According to DFT-r2SCAN, Li2MgMn3O8 (R-3m) has a largest local magnetic moment (spin contribution) of 2.870 Bohr magnetons. Experiment gives Li2MgMn3O8 (cation-ordered cubic spinel, P4332) an ordered moment of 3 μB (powder, for Mn, 1.8 K, SQUID magnetisation isotherm up to 7 T).
According to DFT (LDA), neutral interstitial Co in tetragonal V<sub>2</sub>CoNiSi<sub>2</sub> (P-4m2) (24-atom supercell) has a largest local magnetic moment (spin contribution) of 0.702 Bohr magnetons.
According to rVV10, monoclinic FeOCl (P2/c) has a largest local magnetic moment (spin contribution) of 3.323 Bohr magnetons.
At the DFT-PBE level, the (110) surface of MoOS (F-43m) (9.8 Å film) shows a largest local magnetic moment (spin contribution) of 1.341 Bohr magnetons.
At the DFT-PBE level, the (11-20) surface of trigonal LiCrPBr (P3m1) (5.3-Å-thick slab) shows a largest local magnetic moment (spin contribution) of 3.747 Bohr magnetons.
At the r²SCAN+rVV10 level, a neutral Ga vacancy in In3GaSe4 (P3m1) (32-atom cell) shows a largest local magnetic moment (spin contribution) of 0.094 Bohr magnetons.
According to DFT-PBEsol, tetragonal CoCr<sub>2</sub>O<sub>4</sub> (I4<sub>1</sub>/amd) has a largest local magnetic moment (spin contribution) of 2.703 Bohr magnetons.
At the DFT-PBEsol level, orthorhombic CoAuIn<sub>2</sub> (Cmmm) (remark: doubtful) shows a largest local magnetic moment (spin contribution) of 0.824 Bohr magnetons.
At the DFT-HSE06 level, an ultrathin sheet of rhombohedral CrBr<sub>3</sub> (2 layers thick) shows a largest local magnetic moment (spin contribution) of 2.959 Bohr magnetons.
According to WC, tetragonal Mn<sub>3</sub>O<sub>4</sub> (I4<sub>1</sub>/amd) has a largest local magnetic moment (spin contribution) of 3.939 Bohr magnetons. In the lab, it shows an ordered moment of 4.34 μB (hausmannite, for Mn, 4.7 K, tetrahedral A site).
At the AM05 level, triclinic TiHfTaNbO<sub>8</sub> (P-1) shows a largest local magnetic moment (spin contribution) of 0.298 Bohr magnetons.
At the PBE+D3(BJ) level, an ultrathin sheet of rhombohedral Ge<sub>2</sub>MoCrTe<sub>6</sub> (R3) (thickness 1 layer) shows a largest local magnetic moment (spin contribution) of 2.874 Bohr magnetons.
At the DFT (LDA) level, an ultrathin sheet of Cd<sub>2</sub>FeCoBr<sub>8</sub> shows a largest local magnetic moment (spin contribution) of 3.537 Bohr magnetons.
At the DFT-PBE level, a substitutional Li impurity at the Mg site (site 2 of 2) in trigonal Mg<sub>4</sub>GeSiO<sub>8</sub> (P3m1) (1 of 8 replaced) shows a largest local magnetic moment (spin contribution) of 0.137 Bohr magnetons.
According to DFT-PBEsol, rhombohedral ScLa<sub>2</sub>FeO<sub>6</sub> (R-3) (remark: not the ground state; doubtful) has a largest local magnetic moment (spin contribution) of 3.759 Bohr magnetons.
At the DFT-r2SCAN level, a neutral Cu interstitial in tetragonal CaPbMo<sub>2</sub>O<sub>8</sub> (I-4) (24-atom supercell) (remark: doubtful) shows a largest local magnetic moment (spin contribution) of 0.355 Bohr magnetons.
At the DFT-HSE06 level, monoclinic Nb<sub>2</sub>TiVO<sub>8</sub> (Cm) shows a largest local magnetic moment (spin contribution) of 1.366 Bohr magnetons.
According to PBE+U, spinel CdCr<sub>2</sub>S<sub>4</sub> (Fd-3m) has a largest local magnetic moment (spin contribution) of 3.120 Bohr magnetons. In experiments on it, the ordered moment is 3 μB (normal cubic spinel, single crystal, for Cr, 2 K, SQUID magnetometry).
At the DFT-r2SCAN level, a substitutional Sb impurity at the S site (4-fold site) in orthorhombic Ag<sub>5</sub>PS<sub>4</sub>Cl<sub>2</sub> (Amm2) (1 of 12 replaced) shows a largest local magnetic moment (spin contribution) of 0.161 Bohr magnetons.
According to r²SCAN+D3(BJ), Sc substituting for La in Sr2LaRuO6 (R-3) (1 in 4) (remark: not the ground state) has a largest local magnetic moment (spin contribution) of 1.643 Bohr magnetons.
At the rev-vdW-DF2 level, NiPO3 (C2/m) (remark: not the ground state) shows a largest local magnetic moment (spin contribution) of 1.547 Bohr magnetons.
At the LDA+U level, rhombohedral Bi<sub>2</sub>FeAlO<sub>6</sub> (R3) (remark: not the ground state) shows a largest local magnetic moment (spin contribution) of 4.100 Bohr magnetons.
At the DFT-PBEsol level, a neutral Ni vacancy (14-fold site) in Ni20B6Sn3 (Fm-3m) (29-atom cell) shows a largest local magnetic moment (spin contribution) of 0.000 Bohr magnetons.
At the DFT-PBEsol level, CuAl2O4 (Fd-3m) shows a largest local magnetic moment (spin contribution) of 0.635 Bohr magnetons.